Computed values

MACE-MPA-0 (machine-learned potential) predicts that orthorhombic Nb4Zn (Fmmm, No. 69) (remark: without LO-TO splitting) has a maximum zone-center phonon frequency (no LO-TO splitting) of 194 cm⁻¹. DFT (PBEsol) gives orthorhombic ordered Cd0.2Hg0.2Zn0.6Se (Imm2, No. 44) (+1% biaxial strain parallel to (001)) a hole effective mass (harmonic mean over directions) of 0.121 m_0, an E_strained − E_unstrained of 0.811 meV atom⁻¹ and an average in-plane normal stress (+ tensile, − compressive) of 0.585 GPa. DFT (r2SCAN) gives orthorhombic Nb3V (Cmcm, No. 63) a N(E) within ~0.2 eV of E_F of 1.420 states/eV per atom. hybrid DFT (HSE06) gives tetragonal LaLuAl2O6 (P4/mmm, No. 123) (at p = 6 GPa) a volumetric strain of -2.530 %. DFT (r2SCAN) predicts that tetragonal Mn3PtPd2 (P4/mmm, No. 123) (remark: not the ground state) has a total magnetic moment per atom of 2.3 μB/atom. DFT (r2SCAN) gives tetragonal Cr5B3 (I4/mcm, No. 140) an atomic volume of 9 Å³/atom. In the lab, it shows a volume of 9.91 Å³/atom (diffraction). vdW-DF3-opt2 predicts that orthorhombic BaCuSO (Pmmm, No. 47) (uniaxial strain ∥ [001]: +1.5%) has an atomic volume of 20 Å³/atom. DFT (PBEsol) gives 1T-palladium diselenide (P-3m1, No. 164) (uniaxial strain ∥ [0001]: +2.4%) an atomic volume of 19 Å³/atom. When unstrained PdSe2 (Pbca) is measured, the volume is 21.20 Å³/atom (diffraction). rVV10 gives monoclinic O (oxygen) (C2/c, No. 15) a crystal density of 2.071 g/cm³, a mean NN distance of 1.227 Å, a lattice parameter a of 5.338 Å, a cell parameter along the b axis of 9.555 Å, a c of 4.297 Å and a conventional unit-cell parameter β of 110.6 degrees. Experimentally, O2 (solid) has a density of 1.36 g/cm³. r²SCAN+SOC gives tetragonal FePd2Cu (I4/mmm, No. 139) (udud magnetic order) a largest atomic spin magnetic moment of 3.428 Bohr magnetons, a maximum on-site orbital magnetic moment (absolute value) of 0.059 Bohr magnetons and a total energy with respect to the ferromagnetically initialised state of 169.1 meV per Fe atom. MACE-MPA-0 (machine-learned potential) gives rhombohedral HfTi2Cr2N5 (R3m, No. 160) (R3m atomic arrangement with 30% mixed pairs) (remark: not the ground state) a formation energy from the elements of -1.2 eV/atom. PET-OMat-S (machine-learned potential) predicts that rhombohedral Pt2NiAl3 (R3m, No. 160) has a formation energy from the elements of -0.7 eV/atom. DFT (PBEsol) predicts that hexagonal Sc5Ge3 (P63/mcm, No. 193) (uniaxial strain ∥ [1-100]: +2.4%) has an atomic volume of 20 Å³/atom. DFT (LDA) predicts that Sc6N (P-31m) (on the lattice of Sc6O) has a N(E) within ~0.2 eV of E_F of 1.656 states/eV per atom. hybrid DFT (HSE06) predicts that wurtzite-kesterite copper zinc silicon sulfide (-3% biaxial strain parallel to (001)) has a maximum first-shell bond length around sulfur of 2.391 Å and a (001) out-of-plane strain of 3.059 %. DFT (PBEsol) gives Hg3Zn2Se5 (Cm) an atomic volume of 26 Å³/atom.